Calculated properties

formula	space group	case	functional	remark	result	expt.
In3GaS4	-	atomically thin sheet	PBE+D3	doubtful	EA 4.27 eV	-
NaTiS2	R-3m, rhombohedral	cell parameters taken from NaCrS2	PBE	-	average DOS within approximately ±0.2 eV of the Fermi level 0.553 states/eV per atom; average Fermi velocity 2.782 10⁵ m/s; degree of spin polarisation around EF 27.10 %; max. atomic spin moment ms 0.456 μB	-
Ni3TeP3Cl3	R3, rhombohedral	+0.8% strain applied along the [0001] axis	LDA	-	volume 19.5 Å³ per atom	-
D022 VAl3	I4/mmm, tetragonal	biaxially strained by +3.6% in the (001) plane, cell otherwise fixed	WC	-	average DOS within approximately ±0.2 eV of the Fermi level 0.276 states/eV per atom; average Fermi velocity 1.871 10⁵ m/s	-
Ga4TeSe2S	P3m1	-	PET-MAD-S 1.6+D3(BJ) (machine-learned potential)	-	bulk modulus B 35 GPa	-
InGa2As2Sb	P3m1, trigonal	-	PBE	doubtful	average DOS within approximately ±0.2 eV of the Fermi level 0.020 states/eV per atom	-
WTi3O8	P2/m, monoclinic	at a pressure of 7.5 GPa	PBEsol	-	cell parameter a 4.631 angstrom; b lattice parameter 2.881 angstrom; cell length c 9.222 angstrom; D_calc 6.146 g/cm^3; average nearest-neighbor distance ⟨dNN⟩ 1.924 angstrom; shortest Ti–X distance (X in the first shell) 1.895 angstrom	-
K5PS4Cl2	Amm2, orthorhombic	cell parameters taken from Ag5PS4Cl2	LAK	-	electron band mass 1.01 m_0	-
In2GaAlO6	Cm	-	MACE-MPA-0 (machine-learned potential)	without LO-TO splitting	highest-frequency Γ mode without LO–TO splitting 676 cm⁻¹	-
Au3Ni	Pm-3m, cubic	cell parameters taken from Pt3Ni	EAM (force field)	-	bulk modulus B 268 GPa	-
Cu2GaInSe4	I-4, tetragonal	(001) biaxial strain, ε = -2.4%	r2SCAN	doubtful: it includes the strain energy of another functional's geometry	E_strained − E_unstrained 10.14 meV atom⁻¹	-
In2SeS	P-6m2	-	PET-OMAD-S+D3(BJ) (machine-learned potential)	-	enthalpy of formation -0.50 eV atom⁻¹	-
Zr3Ge3N8	R3, rhombohedral	(0001) biaxial strain, ε = -1%	PBEsol	-	volume 12.3 Å³ per atom	-
AuBiAsI	R3m, rhombohedral	cell parameters taken from AuBiAsBr	LDA	-	calculated energy gap 0.00 eV	-
Fe3GaO6	R3, rhombohedral	(0001) biaxial strain, ε = +1%	PBE	-	magnetization M 0.50 μ_B/atom	-
bridgmanite (MgSiO3)	-	-0.75% strain applied along the [100] axis	LDA	-	calculated direct gap Eg,dir 6.010 eV	unstrained MgSiO3 (enstatite, Pbca): band gap = 8.8 eV (300 K, normal-incidence specular reflectance)
half-Heusler LiZnP	-	cell parameters taken from LiZnAs	LDA	without LO-TO splitting	highest-frequency Γ mode without LO–TO splitting 327 cm⁻¹	unstrained LiZnP (F-43m): highest zone-centre phonon = 363 cm⁻¹ (Raman scattering)
SnSi5	P3m1	-	GFN1-xTB (tight binding)	-	bulk modulus B 76 GPa	-
Na2ClBr	R-3m, rhombohedral	-	PBE	-	enthalpy of formation -1.77 eV atom⁻¹	-
GeWO5	I4mm, tetragonal	at a pressure of 20 GPa	PBEsol	-	volume 14.1 Å³ per atom	-
Ta5NbC6	C2/m, monoclinic	+1.6% strain applied along the [100] axis	PET-OMAD-S (machine-learned potential)	-	volume 11.0 Å³ per atom	-
Li2Mg2CS	P4mm	-	WC	-	volume 16.1 Å³ per atom	-
CoNi4Al5	P4/mmm, tetragonal	-0.5% strain applied along the [100] axis	EAM (force field)	-	E_strained − E_unstrained 0.093 meV atom⁻¹; σ (uniaxial, tension positive) -0.524 GPa	-
NbSnS4	P2/m	-2.25% uniaxial strain along [010]	PBE+D3(BJ)	-	cell parameter a 5.619 angstrom; b lattice parameter 3.419 angstrom; cell length c 6.473 angstrom; D_calc 4.540 g/cm^3; average nearest-neighbor distance ⟨dNN⟩ 2.490 angstrom; shortest S–X distance (X in the first shell) 2.473 angstrom	-
Ni3CuAl2	P-6m2, hexagonal	-	PBE	-	volume 12.0 Å³ per atom	-
B5P2As2Sb	Imm2, orthorhombic	-	PBEsol	-	lowest Γ-point phonon frequency excluding acoustic modes (imaginary reported as negative) 110.1 cm⁻¹	-
Cs2IrCl6	Fm-3m, cubic	-	WC	-	average DOS within approximately ±0.2 eV of the Fermi level 0.743 states/eV per atom; degree of spin polarisation around EF -83.13 %; max. atomic spin moment ms 0.576 μB	-
CdZn2S3	P3m1, trigonal	-3.6% strain applied along the [1-100] axis	PET-OMat-S (machine-learned potential)	-	E_strained − E_unstrained 6.205 meV atom⁻¹; σ (uniaxial, tension positive) -2.459 GPa	-
Rb4GaVF12	P-3m1, trigonal	-	PET-MAD-S 1.6 (machine-learned potential)	-	volume 16.4 Å³ per atom	-
Co5PdNi	Cm	-	PBE	-	enthalpy of formation 0.05 eV atom⁻¹	-
Na2NiF6	Fm-3m, cubic	-	HSEsol	-	calculated energy gap 3.92 eV	-
Zr2NbV2Re	C2/m, monoclinic	(010) biaxial strain, ε = -3%	PET-MAD-S 1.6 (machine-learned potential)	-	volume 17.2 Å³ per atom	-